How well do first-principles methods describe Ba5Ho8Zn4O21 (I4/m)?

Volume: calculated: r2SCAN meta-GGA 14.01 Å³/atom | experiment: 14.23 Å³/atom (diffraction)